How well do first-principles methods describe DyCl3 (Cmcm)?

Volume. Calculations give 23.46 Å³/atom with r2SCAN+rVV10. Experiment gives 23.97 Å³/atom (diffraction).

Formation energy. Calculations give -2.718 eV/atom with r2SCAN+rVV10. Measurements give -977 kJ/mol, or -2.53 eV/atom (formation enthalpy, γ, PuBr3 type, 298 K).